Within r2SCAN meta-GGA, Sc2Co3Ga in R-3m (-0.5% uniaxial strain along [1-100]) is found to have a mean density of states in a window of roughly ±0.2 eV centred on E_F of 1.149 states/eV per atom, a strain energy of 0.212 meV/atom and a uniaxial stress σ (positive in tension) of -0.933 GPa.

Within rVV10, Bi₂Se₂IBr in Pm (uniaxial strain ε = +2.4% along [001]) is found to have a strain energy of 1.792 meV/atom and a uniaxial stress σ (positive in tension) of 0.696 GPa.

Within r2SCAN meta-GGA, Hf₂ZnN in R3̄m (biaxial ε_∥ = -1.2%, (0001) plane) is found to have a unit-cell parameter a of 3.176 Å, a length of lattice vector c of 20.82 Å, a crystallographic density D_x of 11.95 g/cm^3, a mean NN distance of 2.389 Å, a shortest N–X distance (X in the first shell) of 2.231 Å and a longest N–neighbour distance in the first coordination sphere of 2.231 Å.

Within r2SCAN meta-GGA, tetragonal strontium carbide in I4/mmm (biaxial ε_∥ = +1.2%, (110) plane) is found to have an average volume per atom of 19.5 Å^3/atom. As measured, unstrained SrC2 (I4/mmm) has a volume of 19.09 Å³/atom (diffraction).